DFT results

r2SCAN+rVV10 run on ordered BaMg1.5Cd0.5 (R-3m) finished: volume = 32.4 Å³/atom
DFT-r2SCAN run on NbO5P (C2/c) finished: volume = 12.8 Å³/atom; vs lab value: NbO5P (P4/n): volume = 11.97 Å³/atom (298 K, diffraction)
DFT-r2SCAN run on RuBa2NaH5 (I4mm) finished: volume = 15.1 Å³/atom
DFT-r2SCAN run on OsRu2YB2 (Cmmm) finished: volume = 13.2 Å³/atom
r2SCAN+rVV10 run on Tl4BaV2O8 (I41/a) finished: volume = 18.2 Å³/atom
r2SCAN+rVV10 run on tetragonal BiOCl (P4/nmm) finished: volume = 18.6 Å³/atom; vs lab value: volume = 18.52 Å³/atom (diffraction)
r2SCAN+rVV10 run on SrCsI3 (Cmcm) finished: volume = 46.5 Å³/atom
DFT-r2SCAN run on In2BeF4 (Pnma) finished: volume = 17.7 Å³/atom
DFT-r2SCAN run on LiTaOF4 (C2) finished: volume = 13.3 Å³/atom
DFT-r2SCAN run on Na3PO4 (P-43n), NM calculation finished: volume = 12.8 Å³/atom
r2SCAN+rVV10 run on Mg2P2Se6 (P-31m) finished: volume = 24.1 Å³/atom; vs lab value: Mg2P2Se6 (R-3): volume = 23.91 Å³/atom (diffraction)
r2SCAN+rVV10 run on BaP3 (C2/m) finished: volume = 24.2 Å³/atom
DFT-r2SCAN run on ZrSn2O6 (Pnnm) finished: volume = 12.4 Å³/atom
r2SCAN+rVV10 run on NbZrYN3 (R3m) finished: volume = 12.2 Å³/atom
DFT-r2SCAN run on Pb2SiN4 (Fd-3m) finished: volume = 12.7 Å³/atom
r2SCAN+rVV10 run on Sc2C3N6 (C2/m) finished: volume = 13.3 Å³/atom